{"compound": "Fe₆RhGaN₂", "space_group": "R3̄m", "method": "DFT (r2SCAN)", "remark": "the magnetic order is undecided", "highest magnetic moment on any atom [μ_B]": 2.49, "saturation magnetization [T]": 1.70, "absolute value of the spin polarization at EF [%]": 62, "energetic preference for ferromagnetism over the lowest-lying alternative ordering [meV per magnetic atom]": 3}
{"compound": "Zn₃Fe₂GeS₈", "space_group": "Pc", "method": "DFT (r2SCAN)", "highest magnetic moment on any atom [μ_B]": 3.42, "saturation magnetization [T]": 0.00, "energetic preference for ferromagnetism over the lowest-lying alternative ordering [meV per magnetic atom]": -483}
{"compound": "SrIrO₃", "space_group": "Cmcm", "method": "DFT (r2SCAN)", "highest magnetic moment on any atom [μ_B]": 0.40, "saturation magnetization [T]": 0.00, "absolute value of the spin polarization at EF [%]": 0.00, "energetic preference for ferromagnetism over the lowest-lying alternative ordering [meV per magnetic atom]": -6.8}
{"compound": "Bi₂FeO₅", "space_group": "P1̄", "method": "r2SCAN+U+rVV10", "highest magnetic moment on any atom [μ_B]": 3.93, "saturation magnetization [T]": 0.00, "energetic preference for ferromagnetism over the lowest-lying alternative ordering [meV per magnetic atom]": -108}
{"compound": "VWSn₂", "space_group": "P2/c", "method": "DFT (r2SCAN)", "highest magnetic moment on any atom [μ_B]": 1.51, "saturation magnetization [T]": 0.00, "absolute value of the spin polarization at EF [%]": 0.00}
{"compound": "bismuth ferrite", "space_group": "Cc", "method": "r2SCAN+rVV10", "highest magnetic moment on any atom [μ_B]": 3.71, "saturation magnetization [T]": 0.00, "energetic preference for ferromagnetism over the lowest-lying alternative ordering [meV per magnetic atom]": -175.7, "measured": "BiFeO3 (R3c): saturation magnetisation = 0.01488 T (film, 298 K, weak ferromagnetism, maximum field 2387 kA/m); BiFeO3 (R3c): ordered moment = 3.9 μB (for Fe, give or take 0.2, including the spin that spreads onto neighbouring oxygen, at 5 K, by inelastic neutron scattering, on a single crystal)"}
{"compound": "NiPd₂O₃", "space_group": "Pm", "method": "r2SCAN+U", "highest magnetic moment on any atom [μ_B]": 1.68, "saturation magnetization [T]": 0.03, "absolute value of the spin polarization at EF [%]": 24, "energetic preference for ferromagnetism over the lowest-lying alternative ordering [meV per magnetic atom]": -57}
{"compound": "CrTiSiO₅", "space_group": "C2/c", "method": "r2SCAN+U", "highest magnetic moment on any atom [μ_B]": 2.39, "saturation magnetization [T]": 0.00, "energetic preference for ferromagnetism over the lowest-lying alternative ordering [meV per magnetic atom]": -111.5}
{"compound": "RuNb3O10", "space_group": "I4/mmm", "method": "DFT (r2SCAN)", "highest magnetic moment on any atom [μ_B]": 1.03, "saturation magnetization [T]": 0.00, "energetic preference for ferromagnetism over the lowest-lying alternative ordering [meV per magnetic atom]": -27}
{"compound": "VOSe", "space_group": "P2₁/m", "method": "r2SCAN+rVV10", "remark": "the magnetic order is undecided", "highest magnetic moment on any atom [μ_B]": 0.93, "saturation magnetization [T]": 0.25, "absolute value of the spin polarization at EF [%]": 33, "energetic preference for ferromagnetism over the lowest-lying alternative ordering [meV per magnetic atom]": 1}
{"compound": "MnPd₂Al₂", "space_group": "I4mm", "method": "DFT (r2SCAN)", "highest magnetic moment on any atom [μ_B]": 3.86, "saturation magnetization [T]": 0.00, "absolute value of the spin polarization at EF [%]": 0.00, "energetic preference for ferromagnetism over the lowest-lying alternative ordering [meV per magnetic atom]": -23}
{"compound": "YRuVO6", "space_group": "P21/c", "method": "DFT (r2SCAN)", "highest magnetic moment on any atom [μ_B]": 1.17}